trigonal InGeTe3 (P-31m) by r2SCAN+rVV10 (remark: without LO-TO splitting) -> highest optical phonon frequency at Γ 286 cm⁻¹
triclinic La2Si3O9 (P-1) by r2SCAN0 (remark: without LO-TO splitting) -> highest optical phonon frequency at Γ 1084 cm⁻¹
monoclinic Ba8In8O19 (Cm) by r2SCANh (remark: without LO-TO splitting) -> highest optical phonon frequency at Γ 662 cm⁻¹
tetragonal lead-tin yellow type I (Pb2SnO4) (P42/mbc) by r2SCAN+rVV10 (remark: without LO-TO splitting) -> highest optical phonon frequency at Γ 620 cm⁻¹
kesterite copper zinc silicon sulfide (I-4) by r2SCANh (remark: without LO-TO splitting) -> highest optical phonon frequency at Γ 499 cm⁻¹
monoclinic barium orthotitanate by r2SCAN (remark: without LO-TO splitting) -> highest optical phonon frequency at Γ 774 cm⁻¹
orthorhombic MgVO3 (Cmcm) by r2SCAN+U (remark: without LO-TO splitting) -> highest optical phonon frequency at Γ 993 cm⁻¹
NiAs-type barium oxide (P63/mmc) by r2SCAN0 (remark: without LO-TO splitting) -> highest optical phonon frequency at Γ 448 cm⁻¹; vs experimental value: BaO (Fm-3m): highest zone-centre phonon 146 cm⁻¹ (infrared TO mode)
monoclinic LiInGe2Se6 (Cc) by HSEsol (remark: without LO-TO splitting) -> highest optical phonon frequency at Γ 332 cm⁻¹
SrZn2O3 (Cmc21) by r2SCANh (remark: without LO-TO splitting) -> highest optical phonon frequency at Γ 582 cm⁻¹
tetragonal Cd3BeS4 (I-42m) by r2SCAN (remark: without LO-TO splitting) -> highest optical phonon frequency at Γ 484 cm⁻¹
SrO3 (Aea2) by r2SCANh (remark: without LO-TO splitting) -> highest optical phonon frequency at Γ 949 cm⁻¹
tetragonal Ca3ZnO4 (P4/mmm) by r2SCANh (remark: without LO-TO splitting) -> highest optical phonon frequency at Γ 626 cm⁻¹
SmBi2TiNbO9 (P21) by HSEsol (remark: without LO-TO splitting) -> highest optical phonon frequency at Γ 865 cm⁻¹
ilmenite-type lithium metaarsenate (R-3) by HSE06 (remark: without LO-TO splitting) -> highest optical phonon frequency at Γ 762 cm⁻¹
triclinic Ga27As25N2 (P1) by r2SCAN (remark: without LO-TO splitting) -> highest optical phonon frequency at Γ 506 cm⁻¹
monoclinic Sr2CdO2I2 (C2/m) by HSEsol (remark: without LO-TO splitting) -> highest optical phonon frequency at Γ 551 cm⁻¹
cubic CuIn5S8 (F-43m) by r2SCAN (remark: without LO-TO splitting) -> highest optical phonon frequency at Γ 362 cm⁻¹; vs experimental value: CuIn5S8 (thiospinel, F-43m): highest zone-centre phonon 360 cm⁻¹ (film, 300 K, Raman)
wurtzite MgTe (P63mc) by HSE06 (remark: without LO-TO splitting) -> highest optical phonon frequency at Γ 263 cm⁻¹
orthorhombic NaAg3O2 (Ibam) by r2SCAN (remark: without LO-TO splitting) -> highest optical phonon frequency at Γ 502 cm⁻¹
orthorhombic GaSb3O6 (Cmc21) by r2SCANh (remark: without LO-TO splitting) -> highest optical phonon frequency at Γ 775 cm⁻¹
ZrMo2O8 (C2/c) by HSE06 (remark: without LO-TO splitting) -> highest optical phonon frequency at Γ 1072 cm⁻¹
orthorhombic Ca3Sn2O7 (Cmc21) by r2SCANh (remark: without LO-TO splitting) -> highest optical phonon frequency at Γ 732 cm⁻¹
chalcopyrite silver aluminium sulfide (I-42d) by r2SCAN+rVV10 (remark: without LO-TO splitting) -> highest optical phonon frequency at Γ 448 cm⁻¹